Calculated properties

Task: estimate the HSE06@PBE result for B1 SrSe.
Answer: computed band gap 3.16 eV
In experiments on SrSe (Fm-3m), the band gap is 3.81 eV (single crystal, optical spectra).